Simulation summary

1. Fe<sub>2</sub>PtNi<sub>9</sub> (space group P4/mmm, tetragonal): DFT-PBE average volume per atom 11.5 Å^3/atom
2. CuNbO3 (space group R-3c): DFT-r2SCAN average volume per atom 11.0 Å^3/atom; vs expt.: CuNbO3 (C2/m): volume 13.54 Å³/atom (diffraction)
3. zinc-blende Sn<sub>0.5</sub>Ge<sub>0.5</sub>: DFT-PBE average volume per atom 30.3 Å^3/atom
4. Zr2GeSi3N8 (space group C2/m): DFT-PBE average volume per atom 10.6 Å^3/atom
5. ZrGe (space group P6<sub>3</sub>/mmc, hexagonal): DFT (LDA) average volume per atom 20.3 Å^3/atom
6. Sr<sub>2</sub>HfSnO<sub>6</sub> (space group I4/m, tetragonal): MACE-MPA-0 (machine-learned potential) average volume per atom 13.8 Å^3/atom
7. Sr<sub>2</sub>HfTiO<sub>6</sub> (space group I4/m, tetragonal): DFT-PBE average volume per atom 13.1 Å^3/atom
8. TaSe<sub>2</sub> (space group P6<sub>3</sub>/mmc, hexagonal): PBE+D3(BJ) average volume per atom 20.9 Å^3/atom; vs expt.: volume 21.58 Å³/atom (diffraction)